Ba<sub>3</sub>LaZn<sub>4</sub> in P4/mmm by PET-OMat-S (machine-learned potential) (remark: without LO-TO splitting) -> highest zone-center phonon frequency 101 cm-1
monoclinic InGaAl2P2SbAs in Cm by r2SCAN -> lattice constant a 15.22 Å, lattice constant b 4.068 Å, lattice constant c 7.085 Å, density 4.245 g/cm³, mean distance to the nearest neighbour 2.468 Å, β of the conventional cell 117.6 °
MgMnCu<sub>2</sub>N in P4/mmm by PBEsol+DMFT (remark: not the ground state) -> largest lasting moment of a d shell in the paramagnet 2.670 μB, largest instantaneous moment of a d shell 2.980 μB
Hf<sub>5</sub>C<sub>4</sub>N in R-3m by PBEsol -> bulk modulus 254 GPa
open-framework Si (Si24), +2.25% [010]/[100] shear strain by N12 -> energy relative to the unstrained cell 1.624 meV/atom, shear stress 1.122 GPa
CaTiIrAl in P4/nmm, -1.5% isotropic strain within the (110) plane by SCAN+rVV10 -> volume 16.6 Å³/atom
Mg<sub>3</sub>Al<sub>2</sub>O<sub>6</sub> in R3m by optPBE-vdW (remark: doubtful: it includes the strain energy of another functional's geometry) -> formation energy -3.01 eV/atom
Mn<sub>2</sub>Fe<sub>3</sub>Al<sub>4</sub> in P-3m1 by PBEsol+SOC -> computed band gap 0.00 eV
AgF<sub>2</sub> in Immm, +1.5% isotropic strain within the (010) plane by rev-vdW-DF2 -> density of states within about 0.2 eV of the Fermi level 0.597 states/eV per atom, mean Fermi velocity 1.955 10⁵ m/s, energy relative to the unstrained cell 2.147 meV/atom, mean in-plane stress, positive in tension 1.708 GPa
CdI2-type SiS<sub>2</sub> by PET-MAD-S 1.6 (machine-learned potential) (remark: doubtful: it includes the strain energy of another functional's geometry) -> formation energy -0.65 eV/atom; vs measured: SiS2 (Ibam): formation enthalpy = -250 kJ/mol, or -0.88 eV/atom (298 K, thermochemical tables)
CaLaY2Te4 in P2/m, -0.8% uniaxial strain along [001] by PBEsol -> density of states within about 0.2 eV of the Fermi level 0.523 states/eV per atom, energy relative to the unstrained cell 0.272 meV/atom, uniaxial stress, positive in tension -0.356 GPa
KYHfTiO<sub>6</sub> in F-43m by HSE06 -> computed smallest direct gap 3.806 eV, hole mass (harmonic mean over directions) 1.141 m_e
La<sub>5</sub>ZnPb<sub>3</sub> in P6<sub>3</sub>/mcm, +0.8% isotropic strain within the (0001) plane by r2SCAN -> density of states within about 0.4 eV of the Fermi level 1.020 states/eV per atom, energy relative to the unstrained cell 1.411 meV/atom, mean in-plane stress, positive in tension 0.847 GPa
Y<sub>2</sub>Pt<sub>2</sub>In in P4/mbm, +1.5% isotropic strain within the (001) plane by HSE12s+SOC (remark: doubtful) -> density of states within about 0.2 eV of the Fermi level 0.422 states/eV per atom
RhMn<sub>3</sub>Ag<sub>2</sub> in Amm2 by HSE06 (remark: not the ground state) -> net magnetic moment 2.32 μB/atom
FeCoNi<sub>6</sub>B<sub>4</sub> in Amm2, at 12 GPa by PBEsol -> computed band gap 0.00 eV
EuPdRuGe<sub>2</sub> in I-4m2 by PBEsol -> formation energy -0.70 eV/atom
Ga7AlTe2Se6 in P3m1, +2% uniaxial strain along [1-100], other dimensions held by AK13 -> mean electron effective mass 0.61 m_e
YPO4 in P6222 by LAK -> mean electron effective mass 0.60 m_e
GaAl<sub>3</sub>BP<sub>5</sub> in R3m, -1% isotropic strain within the (10-10) plane by r2SCAN -> lattice constant c 45.83 Å, density 2.840 g/cm³, mean distance to the nearest neighbour 2.234 Å, shortest distance from B to its first shell of neighbours 1.961 Å, longest distance from B to its first shell of neighbours 1.961 Å, strain normal to the (10-10) plane 0.683 %
C<sub>16</sub>H<sub>12</sub>O<sub>2</sub>S<sub>9</sub> in P-1 by LDA -> computed band gap 0.94 eV
TaCoSi in R-3m by HSE06 (remark: without LO-TO splitting) -> highest zone-center phonon frequency 364 cm-1
BaSr<sub>3</sub>Ti<sub>4</sub>O<sub>12</sub> in Amm2 by optB86b-vdW (remark: doubtful) -> hole mass (harmonic mean over directions) 1.191 m_e
CaAu<sub>4</sub>In<sub>2</sub>Sn in R-3m by HSE06 -> density of states within about 0.2 eV of the Fermi level 0.319 states/eV per atom
Co<sub>3</sub>Ag<sub>2</sub>Cu<sub>2</sub> in C2/m by MACE-MPA-0 (machine-learned potential) (remark: without LO-TO splitting) -> highest zone-center phonon frequency 227 cm-1
Au<sub>4</sub>InSb<sub>3</sub> in Cmmm, -0.75% isotropic strain within the (010) plane by BEEF-vdW -> density of states within about 0.2 eV of the Fermi level 0.508 states/eV per atom, energy relative to the unstrained cell 0.987 meV/atom, mean in-plane stress, positive in tension -0.990 GPa
tetragonal TlInTe<sub>2</sub> by HSE06@PBE -> computed band gap 1.04 eV; vs measured: band gap = 0.86 eV (indirect)
Y2C3 in I-43d, at 4 GPa by vdW-DF3-opt1 -> density of states within about 0.4 eV of the Fermi level 0.352 states/eV per atom
Ta<sub>4</sub>Cr<sub>2</sub>C<sub>3</sub> in P3m1 by r2SCAN -> bulk modulus 261 GPa
Pb<sub>2</sub>CdSnS<sub>4</sub> in P4mm by WC -> volume 24.0 Å³/atom
MnIr<sub>4</sub>CuGa<sub>2</sub> in P4/mmm by r2SCAN -> volume 13.6 Å³/atom
CaAlF6 in Fm-3m by AM05 -> density of states within about 0.2 eV of the Fermi level 1.405 states/eV per atom